DFT results

compound, space group, case, method, result, observed
Li3LaSbAs, P2/m, "gap: G0W0, wavelength: 1064, thickness: 500", r2SCAN with independent particles and G0W0's gap, ε_∞ (IPA) 11.39, -
silver aluminum diselenide, No. 115, -, HSE, theoretical bandgap 1.8 eV, AgAlSe2 (I-42d): band gap = 2.55 eV